{"compound": "TiMoRuCo", "space_group": "Pmmm", "method": "GGA-PBE", "density of states within about 0.2 eV of the Fermi level [states/eV per atom]": 1.306, "mean Fermi velocity [10⁵ m/s]": 3.532}
{"compound": "cubic PbHfO3", "lab value": "PbHfO3 (Pbam): volume 14.10 Å³/atom (100 K, diffraction)", "method": "PET-OMAD-S (machine-learned potential)", "volume [Å³ per atom]": 13.9}
{"compound": "Sn2PbSi", "space_group": "Pmm2, orthorhombic", "method": "PET-OMat-S (machine-learned potential)", "formation energy [eV per atom]": 0.23}
{"compound": "T2-MgAl2C2", "space_group": "P-3m1", "method": "GGA-PBE", "theoretical band gap [eV]": 1.71}
{"compound": "CoMn2SnO6", "space_group": "R3", "method": "BLYP", "theoretical band gap [eV]": 0.00}
{"compound": "orthorhombic tridymite (SiO2)", "space_group": "C2221, orthorhombic", "lab value": "volume 15.08 Å³/atom (diffraction)", "method": "RPBE", "volume [Å³ per atom]": 15.0}
{"compound": "Na4Zn4AsP3", "space_group": "P-43m, cubic", "method": "GGA-PBE", "remark": "doubtful: the gap is so narrow that the bands may be inverted", "electron effective mass [electron masses]": 0.03}
{"compound": "Cr3NiAs4", "space_group": "P-3m1", "method": "r2SCAN meta-GGA", "volume [Å³ per atom]": 16.4}
{"compound": "TlGaSeTe", "space_group": "C2", "method": "GGA-PBE", "formation energy [eV per atom]": -0.27}
{"compound": "Sr2PbSnO6", "space_group": "I4/m, tetragonal", "method": "DFT-LDA", "remark": "doubtful", "hole mass (harmonic mean over directions) [m_e]": 1.753}
{"compound": "Ga2AlNSb2", "space_group": "I-4m2, tetragonal", "method": "GGA-PBE", "density [g/cm³]": 5.116, "mean distance to the nearest neighbour [Å]": 2.398, "lattice constant a [Å]": 3.979, "lattice constant c [Å]": 17.38, "mean distance from the Sb site to its 4 nearest neighbours [Å]": 2.636}
{"compound": "β-GaSe", "space_group": "P63/mmc, hexagonal", "system": "+2.4% biaxial strain in the (0001) plane", "lab value": "unstrained GaSe (P63/mmc): band gap 2.0 eV", "method": "PBEsol+D3(BJ)", "theoretical band gap [eV]": 0.19}
{"compound": "In2GaP2As", "space_group": "P3m1", "method": "MACE-MPA-0 (machine-learned potential)", "elastic constant C44 [GPa]": 23.76, "Poisson's ratio (Hill average)": 0.311, "Vickers hardness (empirical estimate) [GPa]": 4.100, "longitudinal speed of sound in a polycrystal [km/s]": 4.595, "transverse speed of sound in a polycrystal [km/s]": 2.406, "elastic Debye temperature [K]": 271.4}
{"compound": "Cd8S7Se", "space_group": "P2/m", "method": "r2SCAN meta-GGA", "density [g/cm³]": 6.037, "mean distance to the nearest neighbour [Å]": 2.726, "lattice constant a [Å]": 6.723, "lattice constant b [Å]": 3.882, "lattice constant c [Å]": 12.87, "β of the conventional cell [°]": 100.0}
{"compound": "SrCaPI", "space_group": "P4/mmm, tetragonal", "method": "WC", "theoretical band gap [eV]": 0.00}
{"compound": "In3GaSe4", "space_group": "Cmmm", "system": "+3% uniaxial strain along [001]", "method": "rev-vdW-DF2", "density of states within about 0.2 eV of the Fermi level [states/eV per atom]": 0.381}
{"compound": "ordered Cd0.5Zn0.5S", "space_group": "P3m1, trigonal", "method": "PBE+D4", "theoretical smallest direct gap [eV]": 1.396}
{"compound": "Cd6SSe3Te2", "space_group": "C2/m, monoclinic", "method": "GGA-PBEsol", "formation energy [eV per atom]": -0.39}
{"compound": "beta-SnSe", "space_group": "Cmcm, orthorhombic", "lab value": "SnSe (phase not stated): band gap 0.9 eV (indirect, bulk)", "method": "HSE06@PBE", "theoretical band gap [eV]": 0.54}
{"compound": "HfMoO5", "space_group": "C2/m", "system": "-0.8% uniaxial strain along [100]", "method": "PET-OMat-S (machine-learned potential)", "volume [Å³ per atom]": 14.6}
{"compound": "Ba3SnTi2O9", "space_group": "Cmmm", "method": "revTPSS", "electron effective mass [electron masses]": 2.20}
{"compound": "rocksalt TiC", "space_group": "Fm-3m, cubic", "lab value": "volume 10.13 Å³/atom (diffraction)", "method": "GGA-PBEsol", "volume [Å³ per atom]": 9.9}
{"compound": "W3Mo2Fe5P6", "space_group": "Cm, monoclinic", "method": "GGA-PBE", "volume [Å³ per atom]": 13.0}
{"compound": "ZrAg", "space_group": "P4/nmm, tetragonal", "system": "on the lattice of TiAg", "method": "MACE-MPA-0 (machine-learned potential)", "remark": "without LO-TO splitting", "highest zone-center phonon [cm⁻¹]": 257}
{"compound": "HfTi2VSi4", "space_group": "Pmm2, orthorhombic", "system": "at 4 GPa", "method": "r2SCAN meta-GGA", "volume [Å³ per atom]": 14.7}
{"compound": "LuGa2AlS6", "space_group": "R3", "system": "+1.5% biaxial strain in the (0001) plane", "method": "MACE-MPA-0+D3(BJ) (machine-learned potential)", "energy relative to the unstrained cell [meV/atom]": 4.538, "mean in-plane stress, positive in tension [GPa]": 2.489}
{"compound": "ordered Hf0.5Zr0.5N", "space_group": "Pmmn, orthorhombic", "method": "PET-OMat-S (machine-learned potential)", "volume [Å³ per atom]": 11.9}
{"compound": "wurtzite CuCl", "space_group": "P63mc, hexagonal", "lab value": "a = 3.91, c = 6.42 Å (high-temperature form, above 412 C); CuCl (γ, zincblende, F-43m): density 4.14 g/cm³", "method": "GGA-PBEsol", "density [g/cm³]": 4.426, "mean distance to the nearest neighbour [Å]": 2.275, "lattice constant a [Å]": 3.721, "lattice constant c [Å]": 6.196, "mean distance from the Cl site to its 4 nearest neighbours [Å]": 2.294}
{"compound": "LiMg7", "space_group": "P-6m2, hexagonal", "system": "+0.5% biaxial strain in the (0001) plane", "method": "CHGNet 0.3.0 (machine-learned potential)", "remark": "without LO-TO splitting", "highest zone-center phonon [cm⁻¹]": 220}
{"compound": "HfZrNi2Si4", "space_group": "Pm, monoclinic", "method": "PET-OMat-S (machine-learned potential)", "lowest optical phonon at the zone centre (negative if imaginary) [cm⁻¹]": 91.08}
{"compound": "ZnAl2S2Se2", "space_group": "Cmm2, orthorhombic", "method": "DFT-LDA", "lattice constant a [Å]": 7.362, "lattice constant b [Å]": 7.498, "lattice constant c [Å]": 5.366, "density [g/cm³]": 3.828, "mean distance to the nearest neighbour [Å]": 2.311}
{"compound": "Li2BiNbO6", "space_group": "Fm-3m", "method": "GGA-PBEsol", "formation energy [eV per atom]": -1.75}